Simulation summary

Formula & Symmetry & experimental value & Theory & Volume per atom [Å³ per atom] \\
\hline
omeiite (OsAs$_{2}$) & Pnnm, orthorhombic & volume 16.66 Å³/atom (298 K, diffraction) & PBE0 & 17 \\
BaNd2CuO5 & P4/mbm & volume 14.52 Å³/atom (diffraction) & DFT (PBE) & 15 \\